DFT results

Task: estimate the DFT-r2SCAN result for CsTe$_{2}$O$_{6}$ (space group Fd$\bar{3}$m, #227).
Answer: ΔH$_{f}$ -1.28 eV/atom

Task: estimate the PET-OMAD-S (machine-learned potential) result for 2H-Si$_{0.5}$Ge$_{0.5}$ ((0001) plane strained biaxially by +4.5%).
Answer: atomic volume 22.7 Å³ per atom

Q: What does DFT-PBEsol give for ordered Ge$_{1.5}$Si$_{1.5}$N$_{4}$ (space group P$\bar{6}$, #174) (-1% uniaxial deformation along [0001])?
A: The average strain perpendicular to the loading direction is 0.198 %.

Task: estimate the DFT-PBEsol result for Fe$_{2}$Co$_{2}$Ni (space group R3m, #160).
Answer: atomic volume 10.7 Å³ per atom

Q: What does PBE+D3(BJ) give for ordered SnS$_{1.5}$Te$_{0.5}$ (space group P3m1, #156) ((0001) plane strained biaxially by +1.2%)?
A: The unit-cell parameter a is 3.792 Å, the length of lattice vector c is 23.97 Å, the crystallographic density D$_{x}$ is 5.133 g/cm³, the average distance from each atom to its closest neighbor is 2.671 Å, the shortest Sn–neighbor distance in the first coordination shell is 2.612 Å and the distance from Sn to its farthest first-shell neighbor is 2.924 Å.

Q: What does DFT-PBEsol give for LaPd$_{2}$Si (space group R$\bar{3}$m, #166)?
A: The crystallographic density D$_{x}$ is 8.052 g/cm³, the average distance from each atom to its closest neighbor is 2.660 Å, the unit-cell parameter a is 4.216 Å, the length of lattice vector c is 15.27 Å and the avg. NN distance at the Pd site (6 neighbors) is 2.626 Å.

Q: What does DFT-PBEsol give for Co3V2Si4 (space group P-3m1)?
A: The computed band gap is 0.00 eV.

Q: What does DFT-PBE give for MgZn$_{2}$S$_{2}$Se (space group P3m1, #156)?
A: The elastic stiffness coefficient c$_{13}$ is 35.83 GPa, the elastic stiffness coefficient c$_{33}$ is 109.7 GPa, the elastic stiffness coefficient c$_{44}$ is 21.71 GPa, the VRH Poisson's ratio is 0.313, the v$_{L}$ (polycrystal) is 5.053 km s⁻¹ and the polycrystalline transverse sound velocity is 2.636 km s⁻¹.

Task: estimate the r2SCAN+rVV10 result for CdTeMoO$_{6}$ (space group P$\bar{4}$2$_{1}$m, #113) ((001) plane strained biaxially by -1.2%).
Answer: computed band gap 3.37 eV
Measurements on unstrained CdTeMoO6 (tetragonal, P-421m) find a band gap of 3.59 eV.

Task: estimate the optB86b-vdW result for zinc blende gallium antimonide (space group F$\bar{4}$3m, #216).
Answer: atomic volume 29.2 Å³ per atom

Q: What does MS2 give for PtSi (platinum silicide) (space group Fm$\bar{3}$m, #225)?
A: The N(E) within ~0.2 eV of E$_{F}$ is 0.424 states/eV per atom and the avg. Fermi velocity v$_{F}$ is 9.455 10⁵ m/s.

Task: estimate the PBEsol+D3(BJ) result for a 2D sheet of Bi$_{5}$SbTe$_{9}$ (under an in-plane biaxial strain of +0.5%).
Answer: hole eff. mass (directional harmonic avg.) 1.443 m_0

Q: What does DFT-PBE give for La$_{4}$Bi$_{2}$O$_{3}$ (space group P$\bar{6}$m2, #187) (remark: doubtful)?
A: The N(E) within ~0.2 eV of E$_{F}$ is 0.118 states/eV per atom.

Q: What does DFT-PBEsol give for Ti3CoSi4 (space group Pm)?
A: The atomic volume is 13.7 Å³ per atom.

Task: estimate the DFT-r2SCAN result for YTaO4 (space group I-4m2).
Answer: computed E$_{g}$ (direct) 3.483 eV
Experiment gives YTaO4 (C2/c) a band gap of 5.0 eV (transmittance).

Task: estimate the DFT-PBEsol result for AuSi$_{4}$ (space group Ccce, #68).
Answer: unit-cell parameter a 5.590 Å, unit-cell parameter b 10.14 Å, length of lattice vector c 5.638 Å, crystallographic density D$_{x}$ 6.429 g/cm³, average distance from each atom to its closest neighbor 2.450 Å and shortest Si–neighbor distance in the first coordination shell 2.417 Å

Q: What does HSE06@PBE give for scheelite strontium tungstate?
A: The computed band gap is 6.21 eV.

Task: estimate the DFT (LDA) result for a 2D sheet of In$_{3}$SbSe$_{6}$ (remark: doubtful).
Answer: ionisation energy 5.86 eV

Q: What does PET-MAD-S 1.6 (machine-learned potential) give for ordered PbTi$_{0.5}$Hf$_{0.5}$O$_{3}$ (space group P4/mmm, #123) (under an applied pressure of 4 GPa)?
A: The atomic volume is 12.9 Å³ per atom.

Q: What does PBE+U give for LiNi$_{2}$F$_{6}$ (space group P4$_{2}$nm, #102)?
A: The unit-cell parameter a is 4.640 Å and the length of lattice vector c is 9.104 Å.

Task: estimate the MACE-MPA-0 (machine-learned potential) result for Ti2SiGe (space group Pmmm) (-0.8% uniaxial strain along [100]).
Answer: atomic volume 15.4 Å³ per atom

Task: estimate the DFT (LDA) result for wurtzite GaAs (space group P63mc) (-2.4% biaxial strain in the (0001) plane) (remark: without LO-TO splitting).
Answer: ω$_{max}$(Γ) 288 cm^-1
As measured, GaAs (P63mc) has a highest zone-centre phonon of 267 cm⁻¹ (nanostructure, Raman scattering at room temperature).

Q: What does DFT-PBEsol give for TiMoSi$_{4}$ (space group Amm2, #38)?
A: The crystallographic density D$_{x}$ is 5.127 g/cm³, the average distance from each atom to its closest neighbor is 2.489 Å, the unit-cell parameter a is 3.575 Å, the unit-cell parameter b is 3.459 Å, the length of lattice vector c is 13.42 Å and the avg. NN distance at the Mo site (10 neighbors) is 2.654 Å.

Q: What does WC give for rock salt calcium sulfide ((001) plane strained biaxially by -0.75%)?
A: The hole eff. mass (directional harmonic avg.) is 0.483 m_0.

Task: estimate the DFT-PBEsol result for GeSi$_{5}$C$_{6}$ (space group P3m1, #156).
Answer: elastic stiffness coefficient c$_{33}$ 527.7 GPa and elastic stiffness coefficient c$_{44}$ 154.0 GPa

Q: What does MACE-MPA-0 (machine-learned potential) give for W$_{2}$Co$_{3}$Ag (space group R$\bar{3}$m, #166)?
A: The modulus of rigidity (Hill average) is 94.38 GPa, the Hill-averaged Young's modulus is 249.7 GPa, the elastic stiffness coefficient c$_{11}$ is 382.4 GPa, the elastic stiffness coefficient c$_{12}$ is 186.9 GPa, the elastic stiffness coefficient c$_{13}$ is 162.3 GPa and the elastic stiffness coefficient c$_{33}$ is 334.8 GPa.

Task: estimate the rev-vdW-DF2 result for ordered Sn$_{0.5}$Ge$_{0.5}$Se (space group Pmn2$_{1}$, #31) (cell parameters taken from SnGeS$_{2}$).
Answer: average distance from each atom to its closest neighbor 2.667 Å and avg. NN distance at the Se site (3 neighbors) 2.673 Å

Q: What does DFT-PBE give for K$_{3}$As (potassium arsenide) (space group P6$_{3}$/mmc, #194)?
A: The computed band gap is 0.18 eV.

Q: What does DFT-r2SCAN give for TiWC (space group P3m1, #156) (under an applied pressure of 2.5 GPa)?
A: The atomic volume is 12.4 Å³ per atom.

Q: What does DFT-PBE give for a 2D sheet of ZrS$_{2}$ (zirconium disulfide)?
A: The electron affinity is 5.26 eV.

Task: estimate the DFT-PBEsol result for TaSi3Ge4 (space group P-4m2).
Answer: atomic volume 22.3 Å³ per atom

Task: estimate the DFT-PBEsol result for NaBrF (space group I4/mmm).
Answer: crystallographic density D$_{x}$ 3.533 g/cm³, average distance from each atom to its closest neighbor 2.292 Å, unit-cell parameter a 3.501 Å, length of lattice vector c 18.69 Å and avg. NN distance at the Na site (5 neighbors) 2.439 Å